DFT results

compound & space group & system & theory & V/N [Å³/atom] & experiment \\
\hline
L12 MnNi$_3$ & Pm-3m & under uniaxial strain of -2% in the [001] direction & PBEsol & 10.7 & unstrained MnNi3 (Pm-3m): volume = 11.60 Å³/atom (diffraction) \\
orthorhombic W$_2$IrRu & Cmmm & - & PBEsol & 14.6 & - \\
rhombohedral Ir$_3$Au & R-3m & - & PBEsol & 14.8 & - \\
tetragonal LaCuTe & P4/nmm & - & HSE06 & 28.2 & - \\
tetragonal Sn$_2$CGe & I-42d & - & PBEsol & 21.3 & - \\
orthorhombic MgHN & Ama2 & - & vdW-DF3-opt1 & 9.5 & MgHN (P6/m): volume = 11.87 Å³/atom (300 K, diffraction) \\
tetragonal Ga$_3$BSb$_4$ & P-4m2 & - & PET-MAD-S 1.6+D3(BJ) (machine-learned potential) & 25.4 & - \\
cubic LuNi$_4$Al & F-43m & - & HSE06 & 13.2 & - \\
ZnCdO2 & P4/mmm & +1.2% uniaxial strain along [001] & vdW-DF2 & 13.0 & - \\
orthorhombic Nb$_4$C$_3$N & Cmmm & - & r²SCAN & 11.2 & - \\
monoclinic ZrSiC$_2$ & Cm & - & PBEsol & 12.1 & - \\
orthorhombic NbRh$_5$ & Cmmm & ε$_{biax}$ = +2.4% in the (001) plane & r²SCAN & 14.6 & - \\
Na2MnSnI6 & R3 & - & B1WC & 36.1 & - \\
tetragonal BiSeO & I4/mmm & - & r²SCAN & 20.7 & - \\
monoclinic ordered Ga$_{0.5}$Al$_{0.5}$P & C2/m & P = 1 GPa & PET-OMat-S (machine-learned potential) & 20.9 & - \\
orthorhombic ordered Si$_{0.5}$Sn$_{0.5}$ & Pnnm & - & LDA & 26.5 & - \\
orthorhombic TiVRu$_2$N$_2$ & Imm2 & - & PBEsol & 11.0 & - \\
Al3PAs2 & I-4m2 & -1% biaxial strain in the (001) plane & PET-MAD-S 1.6 (machine-learned potential) & 21.9 & - \\
trigonal TlCdInI$_6$ & P312 & - & HSE06 & 43.7 & - \\
rhombohedral PtFe$_3$ & R-3m & - & HSE06 & 13.5 & PtFe3 (Pm-3m): volume = 14.49 Å³/atom (diffraction) \\
tetragonal Ti$_2$TaNi & P4/mmm & - & r²SCAN & 15.5 & - \\
tetragonal ordered K$_{1.5}$Rb$_{0.5}$S & P-4m2 & P = 0.5 GPa & HSE06 & 34.5 & - \\
orthorhombic WRh & Pmma & - & PET-OMAD-S (machine-learned potential) & 14.4 & - \\
GeSi5C5Sn & P3m1 & at 10 GPa & PET-MAD-S 1.6 (machine-learned potential) & 12.0 & - \\